| compound | space group | functional | remark | volume [Å³ per atom] | expt. |
|---|---|---|---|---|---|
| 3C-SrIrO3 | - | PET-OMat-S (machine-learned potential) | - | 12.7 | - |
| Bi2GeO5 | Cmc21 | MACE-MPA-0 (machine-learned potential) | - | 15.2 | volume = 14.46 Å³/atom (diffraction) |
| YGa2 | P6/mmm | PBEsol | - | 20.2 | volume = 21.10 Å³/atom (diffraction) |
| HgZn2CdS4 | Pm | r2SCAN | - | 22.5 | - |
| Zr2Mo3Si4 | P21/c | MACE-MPA-0 (machine-learned potential) | - | 15.9 | - |
| Ru3CuAl2 | P-3m1 | r2SCAN | - | 13.1 | - |
| Ga2BAs2Sb | Imm2 | HSE06 | - | 21.1 | - |
| Pb3SeSTe | C2/c | HSE06 | - | 30.2 | - |
| BaAlInPo4 | I222 | r2SCAN | - | 39.8 | - |
| SrHg3 | P63/mmc | PBEsol | - | 26.2 | - |
| Rb2Al2Se3S | Pm | PBEsol | - | 33.6 | - |
| Zr2N2O | C2/m | HSE06 | - | 14.0 | - |
| Ag2AuIn | Imm2 | MACE-MPA-0 (machine-learned potential) | - | 18.9 | - |
| Ta2NbP | Cmcm | r2SCAN | - | 16.4 | - |
| Ta5S8 | C2/m | PET-OMat-S (machine-learned potential) | - | 18.7 | - |
| SiGe | P4122 | WC | - | 21.4 | - |
| BaTa4O6 | P4/mmm | r2SCAN | - | 13.1 | - |
| V7Pt | I4/mmm | PBEsol | - | 13.1 | - |
| MoPt2 | C2/m | EAM (force field) | - | 15.4 | MoPt2 (Immm): volume = 15.06 Å³/atom (diffraction) |
| Pr2Ni2ON3 | Fmmm | SevenNet-l3i5 (machine-learned potential) | doubtful: it relaxed to a cell whose proportions differ from the given one's by over 8% | 13.2 | - |
| BaSr2CrF8 | P-1 | r2SCAN | - | 16.5 | - |
| VMoCu10 | C2/m | MACE-MPA-0 (machine-learned potential) | - | 12.7 | - |
| AgCu7 | I4/mmm | r2SCAN | - | 12.2 | - |
| CoO8Cl2 | R-3 | rVV10 | - | 13.0 | - |
| WPt8 | I4/mmm | EAM (force field) | - | 15.3 | - |
| Pd5PtCu4 | P2/m | EAM (force field) | - | 13.8 | - |
| ZrAuGa | Pnma | PBEsol | - | 17.6 | - |
| Ta2Mn3Ni | R-3m | HSE06 | - | 12.7 | - |
| Mg6Zn2S3O2SeTe2 | Pmm2 | MACE-MPA-0 (machine-learned potential) | doubtful: it relaxed to a cell whose proportions differ from the given one's by over 8% | 22.1 | - |
| Ir3RhAl12 | Imm2 | SOGGA11 | - | 15.6 | - |
| monoclinic gadolinium orthoniobate | - | r2SCAN | - | 12.7 | - |
| Zn4Hf3SnO12 | P-1 | MACE-MPA-0 (machine-learned potential) | - | 11.5 | - |